## Na2Pd3 (space group C2/m)
DFT-HSE06 results
N(E) within ~0.4 eV of EF: 0.303 states/eV per atom

## NiRh2Al (space group P4/mmm, no. 123)
N12 results
N(E) within ~0.4 eV of EF: 0.977 states/eV per atom

## L12 Pt3Sn
DFT-r2SCAN results
N(E) within ~0.4 eV of EF: 0.320 states/eV per atom
modulus of rigidity (Hill average): 64.56 GPa
Hill Young's modulus EH: 176.6 GPa
C11: 290.5 GPa
C12: 189.3 GPa
C44: 75.99 GPa

## WCr3Sb8 (space group P422, no. 89), (110) plane strained biaxially by -3.6%
r2SCAN+SOC results
N(E) within ~0.4 eV of EF: 0.508 states/eV per atom
maximum local spin moment: 3.649 μB
maximum magnitude of the site-projected orbital moment: 0.042 μB

## InZnPtZr (space group Imm2, no. 44)
DFT-PBEsol results
N(E) within ~0.4 eV of EF: 0.366 states/eV per atom

## Ga3AlIn2P4Sb2 (space group Cm, no. 8)
DFT (LDA) results
N(E) within ~0.4 eV of EF: 0.073 states/eV per atom

## NiPt2Cr (space group P4/mmm, no. 123)
DFT-PBEsol results
N(E) within ~0.4 eV of EF: 1.161 states/eV per atom
spin polarisation in the vicinity of the Fermi level: 62.34 %
maximum local spin moment: 2.531 μB

## RhBaSiGe2 (space group Fmm2, no. 42)
BEEF-vdW results
N(E) within ~0.4 eV of EF: 0.454 states/eV per atom
formation energy referenced to the I4mm phases of BaRhGe3 and BaRhSi3: 18.32 meV/atom

## VFe2Ni9 (space group Immm)
DFT-r2SCAN results
remark: doubtful
N(E) within ~0.4 eV of EF: 0.826 states/eV per atom
spin polarisation in the vicinity of the Fermi level: -48.03 %
highest zone-center phonon frequency of the computed cell: 281.8 cm⁻¹
maximum local spin moment: 3.179 μB
formation energy referenced to the I4/mmm phases of VNi3 and FeNi3: 22.71 meV/atom

## Sc2ZrZnC (space group P4/mmm)
DFT-HSE06 results
N(E) within ~0.4 eV of EF: 0.431 states/eV per atom
highest zone-center phonon frequency of the computed cell: 575.9 cm⁻¹

## Hf5Mo (space group Cmmm)
rMGGAC results
N(E) within ~0.4 eV of EF: 0.886 states/eV per atom

## Ir6CrTi (space group P4/mmm, no. 123)
revTPSS results
N(E) within ~0.4 eV of EF: 0.743 states/eV per atom
spin polarisation in the vicinity of the Fermi level: 28.35 %
maximum local spin moment: 1.533 μB

## 1T-palladium diselenide (space group P-3m1, no. 164)
HSE06+D3(BJ) results
N(E) within ~0.4 eV of EF: 0.291 states/eV per atom

## rhombohedral lanthanum ferrite
PBEsol+SOC results
N(E) within ~0.4 eV of EF: 0.588 states/eV per atom
maximum local spin moment: 3.168 μB
maximum magnitude of the site-projected orbital moment: 0.061 μB
measured: LaFeO3 (Pnma): ordered moment 4.65 μB (for Fe, 43 K, neutron powder diffraction)

## Al2InP3 (space group P6322)
DFT-PBEsol results
N(E) within ~0.4 eV of EF: 0.311 states/eV per atom
highest zone-center phonon frequency of the computed cell: 332.6 cm⁻¹
formation energy referenced to the P63/mmc phases of AlP and InP: 78.62 meV/atom

## Zr8Fe3Ni (space group P422)
BLYP results
N(E) within ~0.4 eV of EF: 1.110 states/eV per atom